1. S6 Ta1 Te2 W3 (P3m1), Sb_Te center (next to 3 Ta), 1/6 substitution: PBE+D3(BJ) mean density of states in a window of roughly ±0.4 eV centred on E_F 0.176 states/eV per atom
2. SnGeO4 (P-421m), (100) surface, 9.2 Å film: PBE0@PBE calculated bandgap 4.05 eV
3. Al1 Ga3 In2 Sb6 (P3m1), neutral v_In center (site 1 of 2), periodic cell with 36 atoms: r²SCAN (remark: doubtful: the moment doesn't fit the electron count, so bands are partly filled on this k-mesh) total spin magnetic moment of the cell 0.778 Bohr magnetons, largest on-site spin moment 0.107 Bohr magnetons
4. ordered W₀.₇₅Mo₀.₂₅(010) slab (Cmmm), slab thickness = 8.9 Å: r²SCAN mean density of states in a window of roughly ±0.2 eV centred on E_F 0.611 states/eV per atom
5. Lu2 Nb1 O8 Ta1 (P2): GGA-PBE harmonic average of the effective mass of holes over crystal directions 1.774 m₀
6. Fe2Co, (010) film, about 8 Å thick ({110} on the underlying cubic axes), with Cu for the outermost Fe: r²SCAN electron work function 4.75 eV
7. Au1 Pt1 (P4/mmm): r²SCAN mean density of states in a window of roughly ±0.4 eV centred on E_F 0.713 states/eV per atom, mixing energy relative to Pt and Au in the Fm-3m structure 72.36 meV/atom
8. Al3 As2 P1 (Imm2), neutral v_P center, 30-atom cell, μ_i = μ_i(pure element): r²SCAN+rVV10 (remark: doubtful: it includes the strain energy of another functional's geometry) defect formation energy 4.91 eV
9. As2 Pd2 Sr1 (P4/mmm): r²SCAN mean density of states in a window of roughly ±0.4 eV centred on E_F 0.362 states/eV per atom
10. Cl2 Pb1, Te_Cl center in a sheet, 7.14% Te substitution: HSE calculated maximum bandgap in the neighbourhood of the Fermi energy 2.373 eV, calculated ε(lowest unoccupied) − ε(highest occupied) 0.891 eV, total spin magnetic moment of the cell 1 Bohr magnetons, largest on-site spin moment 0.419 Bohr magnetons
11. Cs2ClBr (R-3m): PET-OMAD-S (machine-learned potential) E_f -1.95 eV/atom
12. ordered Hf₀.₂Ti₀.₈N (Immm): GGA-PBEsol mass per unit volume 7.478 g/cm3, average nearest-neighbour interatomic distance 2.112 angstrom, a 3.021 angstrom, unit-cell edge length b 4.279 angstrom, lattice constant c 15.12 angstrom, mean interatomic distance between titanium and its 6 nearest neighbouring atoms 2.130 angstrom
13. Hf2 Si4 Ti1 Zr1 (Pm), (001) biaxial strain ε_∥ = +4.5%, ordered-cell indexing: SCAN mean density of states in a window of roughly ±0.4 eV centred on E_F 0.301 states/eV per atom
14. B1 SnC: GGA-PBE mean density of states in a window of roughly ±0.2 eV centred on E_F 0.429 states/eV per atom, mean Fermi speed 6.363 10⁵ m/s
15. ordered Ge₀.₅Si₀.₅O₂(010) slab (Cmmm), slab thickness = 9.2 Å: HSE06@PBE E_vac − E_CBM 4.99 eV
16. InSn (C2/m): SevenNet-l3i5 (machine-learned potential) E_f 0.02 eV/atom
17. Fe1 Ni1 (R-3m), neutral v_Ni center, supercell size: 32 atoms, chemical potential limit: Ni-rich: DFT-LDA (remark: doubtful: it includes the strain energy of another functional's geometry) defect formation energy 2.31 eV
18. bulk Janus 3R-MoSSe, 2D slab, 1L: rVV10 (remark: doubtful) E_vac − E_CBM 3.77 eV
19. Al1 As1 Ga2 Sb2 (Cm), neutral v_Ga center (site 3 of 4), periodic cell with 36 atoms: PBE0 total spin magnetic moment of the cell 1 Bohr magnetons, largest on-site spin moment 0.132 Bohr magnetons
20. C3 Hf2 Ta1(001) slab (I4/mmm), slab thickness = 13.6 Å: GGA-PBEsol electron work function 3.43 eV
21. anti-ReO3 Cu₃N, neutral v_N center, supercell size: 32 atoms, chemical potential limit: N-rich: DFT-LDA defect formation energy 2.09 eV
22. Al1 As3 Ga2 In1 Sb1 (Cm): DFT-LDA volume per atom 24.8 Å³/atom
23. Al1 In2 N3(100) slab (Cmc2₁), slab thickness = 15.4 Å: DFT-LDA calculated bandgap 0.82 eV
24. Br2 Pb1 (Cmce), 2D slab, layer count 2: HSE06@PBE E_vac − E_CBM 4.01 eV
25. Hf2 O8 Sn1 Zr1 (Pmmm): r²SCAN a 3.215 angstrom, unit-cell edge length b 6.807 angstrom, lattice constant c 6.840 angstrom
26. Lu1 Y1 Zn17 (R3m): r²SCAN volume per atom 15.4 Å³/atom
27. GeSi7 (P-43m), neutral Si vacancy (next to 4 Si), 32-atom cell, Ge-rich: GGA-PBE defect formation energy 3.46 eV
28. C4 Mo3 Si2 Ta3 (P-3m1), vanadium incorporated on the Mo sublattice (3-fold site), 11.1% V substitution: GGA-PBE mean density of states in a window of roughly ±0.4 eV centred on E_F 0.550 states/eV per atom
29. Cu2TeS2Se2 (Fmm2), sheet, 1 layer: PBE+D3(BJ) (remark: doubtful) E_vac − E_CBM 5.04 eV
30. zinc-blende GaAs: HSE calculated bandgap 1.02 eV [measured: band gap = 1.42 eV (zincblende, 300 K, spectroscopic ellipsometry)]
31. LaGeSn (I-4m2): GGA-PBE E_f -0.60 eV/atom
32. BiSbS3 (R3m): PBE+D3(BJ) volume per atom 24.5 Å³/atom